Calculated properties

According to DFT-PBEsol, Zr$_{10}$ON$_{10}$ [R3m, rhombohedral] has a mean surface energy of the equilibrium shape of 0.56 J/m², a share of the equilibrium shape on its main form of face of 82 %, a flatness of the equilibrium shape of 9.03, an elongation of the equilibrium shape of 1 and a sphericity of the equilibrium shape of 0.46.

At the r2SCAN+rVV10 level, CdSnAs2 [P-4m2] (face: (0 0 1)) shows a share of the equilibrium shape on {001} of 16 %.

According to r2SCAN+rVV10, Sn$_{2}$GeN$_{4}$ (311) [Fd$\bar{3}$m, cubic] (remark: may be polar) has a surface energy of 2.0 J/m2.

At the DFT (r2SCAN) level, EuBO$_{3}$ [P2$_{1}$/c, monoclinic] shows a volume of 12 Å³/atom. Experimentally, EuBO3 (P-1) has a volume of 11.64 Å³/atom (diffraction).

At the DFT (r2SCAN) level, Dy3Ni3Cu [Cmcm] shows a formation energy of -0.4 eV/atom.

At the DFT (r2SCAN) level, AcCu$_{2}$Si$_{2}$ [I4/mmm, tetragonal] shows a density of 7.51 g/cm³, an energy above competing phases of -28 meV/atom, a cohesive energy of 4.65 eV/atom and a states at Fermi level of 0.29 per eV per atom.

According to band alignment in G0W0 (on r2SCAN's bands), CsBH$_{4}$ (100) [F$\bar{4}$3m, cubic] has an ionisation energy by G0W0 at the most stable face of 9.13 eV and an electron affinity by G0W0 at the most stable face of 0.16 eV.

At the DFT (r2SCAN) level, BaSnO$_{3}$ (10$\bar{1}$2) [P6$_{3}$/mmc, hexagonal] (remark: may be polar) shows a surface energy of 1.4 J/m2.

According to r2SCAN+rVV10, Sr$_{3}$Nb$_{4}$Zn$_{10}$ [P$\bar{6}$m2, hexagonal] has a density of 5.89 g/cm³, an energy above competing phases of 109 meV/atom, a cohesive energy of 3.04 eV/atom and a states at Fermi level of 0.42 per eV per atom.

According to DFT (r2SCAN), the (100) surface of Ca4In7RhO16 [Pm] (remark: may be polar) has a surface energy of 1.4 J/m2.

At the DFT (r2SCAN) level, Ca$_{2}$Ge$_{3}$O$_{8}$ [C2/m, monoclinic] shows a net magnetic moment of 0.0 μB/atom.

According to hybrid DFT (HSE06), PbNbF$_{6}$ [R$\bar{3}$m, rhombohedral] has a theoretical band gap of 2.2 eV.

At the DFT (r2SCAN) level, the (113) surface of Sc2ZrTaOs4 [P4/mmm] shows a surface energy of 2.9 J/m2.

According to the study of adsorption in HSE06+D4 (starting from r2SCAN's structures), Ca$_{2}$BeZn$_{3}$P$_{4}$ (02$\bar{2}$1) [P$\bar{3}$m1, trigonal] has an adsorption energy of CO by HSE06+D4 of -0.61 eV.

According to DFT (r2SCAN), Mn$_{2}$FeRh$_{4}$Sb (103) [I4$_{1}$/amd, tetragonal] has a work function of 4.3 eV.

At the DFT (r2SCAN) level, HfNTe [C2/m, monoclinic] shows a formation energy of -1.3 eV/atom.

According to DFT (r2SCAN), CaTe (11$\bar{2}$4) [P6$_{3}$/mmc, hexagonal] has a surface energy of 0.5 J/m2.

According to DFT (r2SCAN), Y$_{5}$Os$_{3}$ [P4/ncc, tetragonal] has a density of 9.02 g/cm³, an energy above competing phases of 100 meV/atom, a cohesive energy of 5.79 eV/atom and a states at Fermi level of 0.51 per eV per atom.

According to DFT (r2SCAN), LuHf$_{2}$Ta$_{4}$N$_{8}$ [P2/m, monoclinic] has a shear modulus of 164 GPa and a Young's modulus of 402 GPa.

According to a learned potential, on slabs that it relaxed and DFT didn't, ZrSnO$_{4}$ [P2/c, monoclinic] has a mean surface energy of the equilibrium shape, from slabs that a learned potential relaxed and DFT didn't of 1.60 J/m², a share of the equilibrium shape on its main form of face, from slabs that a learned potential relaxed and DFT didn't of 29 %, a flatness of the equilibrium shape, from slabs that a learned potential relaxed and DFT didn't of 1.06, an elongation of the equilibrium shape, from slabs that a learned potential relaxed and DFT didn't of 1.06 and a sphericity of the equilibrium shape, from slabs that a learned potential relaxed and DFT didn't of 0.94.

At the r2SCAN+rVV10 level, HfNb$_{2}$Te$_{9}$ [P2$_{1}$/m, monoclinic] shows a net magnetic moment of 0.0 μB/atom.

At the DFT (r2SCAN) level, Na$_{2}$Sb$_{2}$HTe$_{2}$O$_{12}$F [Imm2, orthorhombic] shows a volume of 13 Å³/atom.

According to DFT (r2SCAN), FeAu$_{2}$Al$_{2}$ (001) [I4/mmm, tetragonal] (slab: large) has an adsorption energy of F by r2SCAN of 0.57 eV.

At the DFT (r2SCAN) level, LiMn$_{3}$Sb$_{2}$ [P4/nmm, tetragonal] shows a largest atomic moment of 4.19 μB, a magnetisation of 0.44 T, a size of the spin polarisation at Fermi level of 64 % and a lead of parallel spins over the best other order of -116 meV per magnetic atom.

At the DFT (r2SCAN) level, NiBe$_{3}$ (101) [I4/mmm, tetragonal] (nonmagnetic calculation) shows a surface energy of 2.5 J/m2.

According to hybrid DFT (HSE06), Tl2InGaTe4 [I-42m] has a theoretical band gap of 0.9 eV. When Tl2InGaTe4 (alloy, I4/mcm) is measured, the band gap is 0.85 eV (thermal gap from resistivity and Hall carrier density).

According to hybrid DFT (HSE06), ordered LiGa$_{0.5}$Al$_{0.5}$Si$_{2}$As$_{4}$ [P$\bar{4}$, tetragonal] has a theoretical band gap of 1.4 eV.

According to r2SCAN, without spin-orbit coupling, over all directions, ordered Ge$_{0.6875}$Si$_{0.3125}$O$_{2}$ [Cmmm, orthorhombic] has a mean electron effective mass of 0.35 m_e.

According to DFT (r2SCAN), Ba$_{2}$PdHfO$_{6}$ [Fm$\bar{3}$m, cubic] has a shear modulus of 104 GPa and a Young's modulus of 258 GPa.

At the hybrid DFT (HSE06) level, Ba$_{2}$CuH$_{5}$ [Ama2, orthorhombic] shows a theoretical least direct gap of 3.21 eV and a theoretical band gap with spin-orbit coupling of 2.59 eV.

According to hybrid DFT (HSE06), Te$_{3}$S$_{2}$O$_{15}$ [P$\bar{1}$, triclinic] has a theoretical band gap of 2.0 eV.

At the DFT (r2SCAN) level, Li$_{5}$AgO$_{4}$ [Fddd, orthorhombic] shows a hole self-trapping energy of 0.32 eV and a depth of the self-trapped hole's level of 0.90 eV.